First-principles data

## monoclinic hafnium zirconium oxide HfZrO4 (P21)
DFT (PBEsol) results
lattice parameter a: 5.103 Å
lattice parameter b: 5.187 Å
lattice parameter c: 5.269 Å
ρ: 8.059 g/cm^3
average nearest-neighbor distance ⟨d_NN⟩: 2.075 Å
β angle of the conventional unit cell: 99.58 °

## monoclinic SnGeSi4N8 (Pm)
DFT (PBE) results
lattice parameter a: 7.885 Å
lattice parameter b: 3.037 Å
lattice parameter c: 7.964 Å

## rhombohedral GePbCSn (R3m), Ga_Ge defect, doped with 14.3% gallium
rev-vdW-DF2 results
lattice parameter a: 4.037 Å
lattice parameter c: 20.55 Å
doped-site bond distance d_avg, averaged over the 4 nearest neighbours: 2.629 Å
volumetric strain based on volume per atom: -0.324 %

## Co, slab cut parallel to the (0001) plane, film thickness ~10 Å
DFT (PBEsol) results
lattice parameter a: 2.451 Å
average nearest-neighbor distance ⟨d_NN⟩: 2.412 Å
out-of-plane distance between the outermost atoms: 7.916 Å

## tetragonal Fe2PtNi intermetallic (P4/mmm), Co_Ni defect, doped with 12.5% cobalt
DFT (PBEsol) results
lattice parameter a: 3.642 Å
lattice parameter c: 3.663 Å
doped-site bond distance d_avg, averaged over the 12 nearest neighbours: 2.577 Å
volumetric strain based on volume per atom: 0.042 %

## MnP-type NiSi (Pnma), Ge substituting for Si, 12.5% Ge
DFT (PBEsol) results
lattice parameter a: 5.156 Å
lattice parameter b: 3.341 Å
lattice parameter c: 5.566 Å
doped-site bond distance d_avg, averaged over the 8 nearest neighbours: 2.462 Å
volumetric strain based on volume per atom: 1.440 %

## rhombohedral Al2Ga2P3Sb (R3m)
DFT-LDA results
lattice parameter a: 3.949 Å
lattice parameter c: 38.83 Å

## tetragonal barium zirconium titanium oxide Ba2ZrTiO6 (P4mm)
DFT (PBEsol) results
lattice parameter a: 5.739 Å
lattice parameter c: 4.174 Å

## Hf3Si3N8 (R3)
DFT (PBE) results
lattice parameter a: 9.250 Å
lattice parameter c: 6.713 Å

## hexagonal gallium vanadium carbide GaVC2 (P63mc)
DFT (PBEsol) results
lattice parameter a: 3.283 Å
lattice parameter c: 10.43 Å
ρ: 4.936 g/cm^3
average nearest-neighbor distance ⟨d_NN⟩: 1.908 Å
shortest interatomic distance d_min: 1.815 Å

## SnSi5C6 (P3m1), Al substituting for Sn, 1 in 4
DFT (PBEsol) results
lattice parameter a: 3.137 Å
lattice parameter c: 15.55 Å
doped-site bond distance d_avg, averaged over the 4 nearest neighbours: 1.967 Å
volumetric strain based on volume per atom: -1.600 %

## orthorhombic tungsten molybdenum sulfide WMo3S8 (Pmm2)
PBE+D3(BJ) results
lattice parameter a: 3.149 Å
lattice parameter b: 12.09 Å
lattice parameter c: 5.457 Å

## Cu2ZnSnS4 (I-4), Cd substituting for Cu (site 2 of 2), 1 in 8
DFT (PBE) results
lattice parameter a: 5.538 Å
lattice parameter c: 11.03 Å
doped-site bond distance d_avg, averaged over the 4 nearest neighbours: 2.538 Å
volumetric strain based on volume per atom: 3.137 %

## hexagonal Na3Sb
r2SCAN meta-GGA results
lattice parameter a: 5.321 Å
lattice parameter c: 9.473 Å
ρ: 2.727 g/cm^3
average nearest-neighbor distance ⟨d_NN⟩: 3.111 Å
shortest interatomic distance d_min: 3.072 Å
lab value: a = 5.355, c = 9.496 Å (Na3As type), density = 2.67 g/cm³ (Na3As type)

## rhombohedral CoCO3 (R-3c)
r2SCAN meta-GGA results
remark: not the ground state
lattice parameter a: 4.658 Å
lattice parameter c: 14.77 Å
lab value: a = 4.662, c = 14.963 Å (diffraction)

## Mo2SSe3 (P3m1), Sb substituting for Se (site 2 of 3), 1 in 12
rev-vdW-DF2 results
lattice parameter a: 3.290 Å
lattice parameter c: 12.77 Å
doped-site bond distance d_avg, averaged over the 3 nearest neighbours: 2.765 Å
volumetric strain based on volume per atom: 0.805 %

## CaCu2SnSe4 (I-4), Zn substituting for Cu (site 1 of 2), 1 in 8
DFT (PBEsol) results
lattice parameter a: 5.863 Å
lattice parameter c: 11.98 Å
doped-site bond distance d_avg, averaged over the 4 nearest neighbours: 2.473 Å
volumetric strain based on volume per atom: 1.423 %

## hexagonal cadmium zinc selenide CdZn2Se3 (P63mc)
DFT (PBEsol) results
lattice parameter a: 4.071 Å
lattice parameter c: 20.23 Å

## monoclinic PdPt3GeSi3 (Pm), Sb_Si defect (next to 1 Pd, 5 Pt and 2 Si), substituted fraction x = 1/12
DFT (PBEsol) results
lattice parameter a: 5.695 Å
lattice parameter b: 3.617 Å
lattice parameter c: 6.009 Å
doped-site bond distance d_avg, averaged over the 8 nearest neighbours: 2.774 Å
volumetric strain based on volume per atom: 2.297 %

## CoNiTi2O6 (R3)
DFT (PBEsol) results
lattice parameter a: 5.017 Å
lattice parameter c: 13.66 Å
ρ: 5.178 g/cm^3
average nearest-neighbor distance ⟨d_NN⟩: 1.908 Å
average distance d_avg from Ti to the 6 nearest atoms: 1.984 Å

## alpha-WSi2, Ge_Si defect, substituted fraction x = 1/18
DFT (PBE) results
lattice parameter a: 3.235 Å
lattice parameter c: 7.884 Å
doped-site bond distance d_avg, averaged over the 10 nearest neighbours: 2.659 Å
volumetric strain based on volume per atom: 0.697 %

## orthorhombic tantalum molybdenum rhenium sulfide TaMo2ReS8 (Pmm2)
PBE+D3(BJ) results
lattice parameter a: 3.163 Å
lattice parameter b: 12.10 Å
lattice parameter c: 5.479 Å

## hexagonal MoSiC2 (P63mc), As_C defect (next to 3 Mo and 1 Si), substituted fraction x = 1/16
r2SCAN meta-GGA results
lattice parameter a: 3.139 Å
lattice parameter c: 11.30 Å
doped-site bond distance d_avg, averaged over the 4 nearest neighbours: 2.459 Å
volumetric strain based on volume per atom: 3.590 %

## orthorhombic zirconium titanium oxide ZrTiO4 (Pmc21)
DFT (PBEsol) results
lattice parameter a: 3.853 Å
lattice parameter b: 9.356 Å
lattice parameter c: 6.126 Å

## HfWNi4 intermetallic, slab cut parallel to the (100) plane, thickness ≈ 8 Å, indexed as {001} in the underlying tetragonal cell
DFT (PBEsol) results
lattice parameter a: 3.122 Å
lattice parameter b: 6.361 Å
average nearest-neighbor distance ⟨d_NN⟩: 2.501 Å
out-of-plane distance between the outermost atoms: 6.371 Å

## ZnSiH6 (Imma)
DFT (PBE) results
lattice parameter a: 6.364 Å
lattice parameter b: 6.426 Å
lattice parameter c: 9.340 Å

## tetragonal hafnium zirconium titanium nitride Hf2ZrTi2N5 (I4/mmm), O_N defect (next to 4 Hf, 1 Ti and 1 Zr), doped with 10% oxygen
DFT (PBE) results
lattice parameter a: 3.148 Å
lattice parameter c: 22.30 Å
doped-site bond distance d_avg, averaged over the 6 nearest neighbours: 2.266 Å
volumetric strain based on volume per atom: -0.009 %

## rhombohedral Al8P3As5 (R3m)
DFT (PBEsol) results
lattice parameter a: 3.961 Å
lattice parameter c: 77.62 Å

## tetragonal In2AsSb (P4mm), Se_As defect (site 1 of 4), substituted fraction x = 1/8
DFT (PBE) results
lattice parameter a: 5.853 Å
lattice parameter c: 12.88 Å
mean nearest-neighbor distance d_NN of the dopant site: 2.423 Å
volumetric strain based on volume per atom: 1.821 %

## β-BiKS2
DFT (PBE) results
lattice parameter a: 4.157 Å
lattice parameter c: 22.36 Å
ρ: 4.647 g/cm^3
average nearest-neighbor distance ⟨d_NN⟩: 2.959 Å
shortest interatomic distance d_min: 2.871 Å
lab value: a = 4.13, c = 22.095 Å (293 K, synchrotron powder diffraction)

## hexagonal hafnium sulfide Hf2S (P63/mmc)
DFT (PBEsol) results
lattice parameter a: 3.347 Å
lattice parameter c: 11.68 Å
ρ: 11.39 g/cm^3
average nearest-neighbor distance ⟨d_NN⟩: 2.599 Å
shortest interatomic distance d_min: 2.599 Å
lab value: a = 3.37, c = 11.79 Å (anti-2Ha-NbS2 type), density = 11 g/cm³ (x-ray)

## trigonal Mg3S2Te (P3m1), Zn_Mg defect (next to 1 S and 3 Te), substituted fraction x = 1/12
r2SCAN meta-GGA results
lattice parameter a: 4.170 Å
lattice parameter c: 10.25 Å
doped-site bond distance d_avg, averaged over the 4 nearest neighbours: 2.540 Å
volumetric strain based on volume per atom: -1.234 %